Computed values

1. MgZn₃Te₄ [I-42m]: TASK calculated band gap 2.79 eV; vs measured: MgZn3Te4 (alloy, F-43m): band gap 2.4 eV (UV-vis-NIR transmittance)
2. ZrNi₃Zn₉ [C2/m]: DFT (r2SCAN) energy of formation -0.25 eV/atom
3. BaPdS2 [Cmcm]: r2SCAN+U volume 25.9 Å³/atom
4. HfVAs [Pnma]: DFT (r2SCAN) volume 16.1 Å³/atom
5. ZrAuCd [P63/mmc]: DFT (r2SCAN) net moment 0.00 μB/atom
6. Rh₂VSn [I4/mmm]: Meep, on r2SCAN wire-grid extinction ratio at 365 nm 36.3 dB, wire-grid transmittance at 365 nm 66 %
7. Hf3TiO8 [Fmm2]: DFT (r2SCAN) net moment 0.00 μB/atom
8. K₂ThS₃ [C2/m]: phonons at Γ and the response to a field (r2SCAN+rVV10) static permittivity, as AMSET was given it 9.9, polar phonon's effective energy 34 meV
9. KDyCu₆O₈ [Pm-3]: r2SCAN+U strongest infrared line 430 cm⁻¹, strength of the strongest infrared line 6663 km/mol per formula unit, strength per volume of all the infrared lines 41.79 km/mol per Å³, share of the strongest infrared line in the strength of all 90 %, highest vibration at Γ, without the longitudinal shift 555 cm⁻¹
10. chalcopyrite MgSnAs2 [I-42d]: DFT (r2SCAN) lattice thermal conductivity in its best direction at 300 K by the Boltzmann equation in r2SCAN 14.47 W/(m K), rise in the lattice thermal conductivity in r2SCAN at 300 K with one isotope of each element 2.0 %
11. BaCaMgP2 [Cmc21], temperature: 300: DFT (r2SCAN) lattice thermal conductivity along c at 300 K by the Boltzmann equation in r2SCAN 2.46 W/(m K)
12. Ba₂YBiO₆ [R-3]: DFT (r2SCAN) density 7.00 g/cm³, energy above competing phases -92 meV/atom, cohesive energy 5.43 eV/atom
13. Li₂Ge₂O₅(010) [Ccc2]: DFT (r2SCAN) surface energy 0.45 J/m2
14. Li2SiSe3 [Cc], (11-1) surface: r2SCAN+rVV10 surface energy 0.52 J/m2
15. DyLu₂Co₉ [R-3m]: DFT (PBEsol) volume 13.5 Å³/atom
16. TiCr2 [Fd-3m], (100) surface, no spin: DFT (r2SCAN) work function 4.00 eV
17. Pd₄Cu₅Sb [P-1]: DFT (r2SCAN) shear modulus 50 GPa, Young's modulus 136 GPa
18. CaAuIn₂ [Cmcm]: the Boltzmann equation for a metal (on r2SCAN's electron-phonon coupling, with PBEsol's spin-orbit correction) mean free path of electrons at 300 K in r2SCAN, with any correction for spin-orbit coupling 13.3 nm, phonon-limited resistivity at 300 K in r2SCAN, with any correction for spin-orbit coupling 17.38 μΩ cm, resistivity at 300 K of a square wire 8 nm wide in r2SCAN, with any correction for spin-orbit coupling 35.4 μΩ cm, Drude lifetime of the electrons at 300 K 15.0 fs, ratio of the highest to the lowest resistivity by direction in r2SCAN, with any correction for spin-orbit coupling 1.45, phonon-limited resistivity at 300 K along the best direction in r2SCAN, with any correction for spin-orbit coupling 14.46 μΩ cm
19. Mn5OF11 [P1]: Boltzmann equation in r2SCAN+U share of the lattice thermal conductivity that is tunnelling between modes at 300 K by the Boltzmann equation in r2SCAN+U 32.73 %, mean width of the phonons, as a share of their frequency, in r2SCAN+U at 300 K 5.0 %
20. 2H-SnS₂ [P-3m1], temperature: 600, bands: hse06, carriers: holes, doping: 19: r2SCAN's bands fitted to HSE06's (with spin-orbit coupling) band gap of the bands used, in HSE06 with spin-orbit coupling 2.31 eV
21. Cu₂CdSnSeS₃ [Cm]: hybrid DFT (HSE06) lattice thermal conductivity along a at 300 K by the Boltzmann equation in HSE06 5.87 W/(m K), lattice thermal conductivity along b at 300 K by the Boltzmann equation in HSE06 5.39 W/(m K), lattice thermal conductivity along c at 300 K by the Boltzmann equation in HSE06 5.28 W/(m K), free path beyond which half of the heat is carried at 300 K by the Boltzmann equation in HSE06 193.5 nm, mean lattice thermal conductivity with one isotope of each element at 300 K by the Boltzmann equation in HSE06 5.46 W/(m K), share of the heat-carrying phonons' scattering that is by four-phonon collisions at 300 K by the Boltzmann equation in HSE06 18.6 %
22. MgAs₂(110) [I4₁22]: DFT (r2SCAN) surface energy 0.62 J/m2
23. Hf₂NbSi₂(111) [P4/mbm]: DFT (r2SCAN) surface energy 2.39 J/m2
24. LaPdIn₂ [Cmcm]: DFT (r2SCAN) net moment 0.00 μB/atom
25. KScGe₂O₆ [C2/c]: hybrid DFT (HSE06) lattice thermal conductivity along a at 300 K by the Boltzmann equation in HSE06 5.10 W/(m K), lattice thermal conductivity along b at 300 K by the Boltzmann equation in HSE06 4.91 W/(m K), lattice thermal conductivity along c at 300 K by the Boltzmann equation in HSE06 5.95 W/(m K), free path beyond which half of the heat is carried at 300 K by the Boltzmann equation in HSE06 33.0 nm, mean lattice thermal conductivity with one isotope of each element at 300 K by the Boltzmann equation in HSE06 5.36 W/(m K), share of the heat-carrying phonons' scattering that is by four-phonon collisions at 300 K by the Boltzmann equation in HSE06 5.0 %
26. LaIn3 [Pm-3m], (111) surface: DFT (r2SCAN) work function 3.62 eV
27. CaZn₂F₆ [C2/m], element: F: r2SCAN, harmonic lowest optical phonon at Γ (negative if imaginary) by r2SCAN 77 cm⁻¹, highest phonon at Γ without the LO shift by r2SCAN 491 cm⁻¹, lowest phonon among the waves that double the cell (negative if imaginary) by r2SCAN -52 cm⁻¹, most imaginary phonon (negative, or 0 if there is none) by r2SCAN -52 cm⁻¹, top of the phonon spectrum by r2SCAN 524 cm⁻¹
28. BiScO3 [R3c]: r2SCAN+rVV10 volume 13.6 Å³/atom; vs measured: BiScO3 (C2): volume 13.73 Å³/atom (diffraction)
29. NaSr2Au4 [R-3m]: DFT (r2SCAN) root-mean-square Fermi velocity 6.13 10⁵ m/s, plasma frequency along a 4.10 eV, plasma frequency along b 4.10 eV, plasma frequency along c 3.75 eV
30. NaTl₂MoF₆(110) [Fm-3m]: r2SCAN+U surface energy 0.37 J/m2
31. zuktamrurite (FeP₂), temperature: 300: DFT (r2SCAN) lattice thermal conductivity in its best direction at 300 K by the Boltzmann equation in r2SCAN 88.91 W/(m K), mean lattice thermal conductivity with one isotope of each element at 300 K by the Boltzmann equation in r2SCAN 82.57 W/(m K), share of the heat-carrying phonons' scattering that is by four-phonon collisions at 300 K by the Boltzmann equation in r2SCAN 6.0 %, free path beyond which half of the heat is carried at 300 K by the Boltzmann equation in r2SCAN 65.5 nm, lattice thermal conductivity along a at 300 K by the Boltzmann equation in r2SCAN 73.68 W/(m K), lattice thermal conductivity along b at 300 K by the Boltzmann equation in r2SCAN 75.39 W/(m K)
32. BaMg₂Cl₆ [P-31m]: Boltzmann equation in r2SCAN share of the lattice thermal conductivity that is tunnelling between modes at 300 K by the Boltzmann equation in r2SCAN 20.90 %, ratio of the best direction's lattice thermal conductivity to the worst's at 300 K by the Boltzmann equation in r2SCAN 1.54, lattice thermal conductivity in its worst direction at 300 K by the Boltzmann equation in r2SCAN 0.86 W/(m K), mean width of the phonons, as a share of their frequency, at 300 K by the Boltzmann equation in r2SCAN 5.66 %, mean lattice thermal conductivity in r2SCAN at 300 K 1.17 W/(m K)